Computed values

tetragonal Ir₃Fe (P4/mmm) | r2SCAN | average interband ε₂ between 800 and 2500 nm: 88
tetragonal CoHf₂B₂ (P4/mbm) | r2SCAN | ε1 at 633 nm: 8.5 | ε″(633 nm): 15
triclinic C₁₀H₁₂Cl₂CuN₄O₂ (P1̄) | r2SCAN+rVV10 | mean atomic volume: 9.8 A^3/atom; vs expt.: volume 10.40 Å³/atom (123 K, diffraction)
tetragonal Tl₂YEu (P4/mmm) | r2SCAN | imaginary part of the interband dielectric function at 0.5 eV: 31 | imaginary part of the interband dielectric function at 0.75 eV: 42 | imaginary part of the interband dielectric function at 1 eV: 31 | imaginary part of the interband dielectric function at 1.25 eV: 25 | imaginary part of the interband dielectric function at 1.5 eV: 25 | imaginary part of the interband dielectric function at 2 eV: 23
orthorhombic PtIrFeTa (Pmmm) | r2SCAN | maximum ρλ over the transport axes: 18.1 ×10⁻¹⁶ Ω m² | spin polarization of the current: -44 %
tetragonal GaAu₂Ca₅ (I4/mcm) | r2SCAN | density of states at the Fermi level with spin-orbit coupling: 0.55 per eV per atom
cubic AlCsO₂ (Fd3̄m) | r2SCAN shifted to the HSE06 gap | zero-frequency electronic refractive index: 1.73 | optical dielectric constant: 3.00 | 589 nm refractive index: 1.75 | Vd: 51 | energy at which direct absorption first reaches 1 per micrometre: 6.77 eV | theoretical absorption edge offset above Eg: 0.64 eV
RbLiCoCl4 (P21/m) | r2SCAN+U+rVV10 | spacing between the uppermost valence band and the next one of like spin: 0.12 eV